First-principles data

compound & space group & theory & remark & heat of formation [eV per atom] & experimental value \\
\hline
InGaO$_{3}$ & C2/m & SevenNet-0+D3(BJ) (machine-learned potential) & - & -1.7 & - \\
ZrTa$_{3}$Si$_{4}$ & Pmm2 & PET-MAD-S 1.6 (machine-learned potential) & - & -0.3 & - \\
HfMoCSi & R3m & DFT-PBEsol & - & -0.5 & - \\
GaSiGe$_{2}$ & P2 & DFT-PBEsol & doubtful: it includes the strain energy of another functional's geometry & 0.2 & - \\
Mo$_{2}$Co & I4/mcm & SevenNet-0 (machine-learned potential) & - & 0.0 & - \\
PbSrSn$_{2}$O$_{6}$ & P4/mmm & SevenNet-0 (machine-learned potential) & - & -1.8 & - \\
K2NiF4-type rubidium tetrafluoromanganate(II) & - & DFT (LDA) & - & -2.8 & - \\
AgAsSe2 & R-3m & DFT-PBE & doubtful: it includes the strain energy of another functional's geometry & -0.1 & AgAsSe2 (phase not stated): formation enthalpy -54.4 kJ/mol, or -0.141 eV/atom (298 K, EMF) \\
WReSe$_{2}$Te$_{2}$ & P3m1 & rev-vdW-DF2 & - & -0.1 & - \\
AuMnAs & P4/nmm & PET-OMat-S (machine-learned potential) & not the ground state & 0.0 & - \\
ZnHg3Te4 & P-43m & DFT-PBEsol & - & -0.2 & - \\
TaNbMoP$_{3}$ & R3 & DFT-PBEsol & - & -0.9 & - \\
TlNbS$_{3}$ & Pnma & MACE-MPA-0 (machine-learned potential) & doubtful: it relaxed to a cell whose proportions differ from the given one's by over 8% & -0.7 & - \\
RuO2 & Pa-3 & MACE-MPA-0 (machine-learned potential) & - & -1.1 & RuO2 (P42/mnm): formation enthalpy -305.1 kJ/mol (298 K, Kubaschewski thermochemical tables) \\
Sr$_{2}$HfSnO$_{6}$ & P4/mmm & SevenNet-0 (machine-learned potential) & - & -2.8 & - \\
In$_{3}$Ga$_{2}$N$_{4}$As & R3m & MACE-MPA-0 (machine-learned potential) & - & 0.0 & - \\
AgCu$_{2}$In & F$\bar{4}$3m & DFT-PBE & - & 0.1 & - \\
Ru$_{5}$Ni & P$\bar{3}$m1 & DFT-PBE & - & 0.0 & - \\
RuCoNiGe6 & P3m1 & MACE-MPA-0 (machine-learned potential) & - & -0.1 & - \\
Bi2InSbSe6 & R3m & r²SCAN+rVV10 & doubtful: it includes the strain energy of another functional's geometry & -0.4 & - \\
AlBN2 & C2/m & SevenNet-l3i5 (machine-learned potential) & doubtful: it includes the strain energy of another functional's geometry & -0.8 & - \\
Hf$_{2}$ZrVO$_{8}$ & Pmm2 & DFT-PBE & - & -3.0 & - \\
Ti$_{3}$VSi$_{4}$ & Pmmm & PET-MAD-S 1.6 (machine-learned potential) & - & -0.5 & - \\
Sn2C3 & R3m & DFT (LDA) & doubtful: it includes the strain energy of another functional's geometry & 1.3 & - \\
HFeSe$_{2}$ & P$\bar{1}$ & DFT-PBE & - & 0.0 & - \\
rock salt germanium selenide & Fm$\bar{3}$m & MACE-MPA-0 (machine-learned potential) & doubtful: it includes the strain energy of another functional's geometry & -0.2 & GeSe (Pnma): formation enthalpy -50.3 kJ/mol (298.15 K, fluorine combustion calorimetry) \\
MnFe2CoGe2 & P3m1 & vdW-DF-cx & doubtful: it includes the strain energy of another functional's geometry & -0.2 & - \\
TaWN2 & P-6m2 & PET-OMat-S (machine-learned potential) & - & -0.7 & - \\
tin niobate & R3 & DFT-PBEsol & - & -2.5 & - \\
WMoN$_{2}$ & P3m1 & DFT (LDA) & doubtful: it includes the strain energy of another functional's geometry & -1.0 & - \\
Hf3RuN2 & Cc & r²SCAN+D3(BJ)-ATM & doubtful: it includes the strain energy of another functional's geometry & -1.1 & - \\
MgZnO$_{2}$ & R3m & DFT-PBE & - & -2.0 & - \\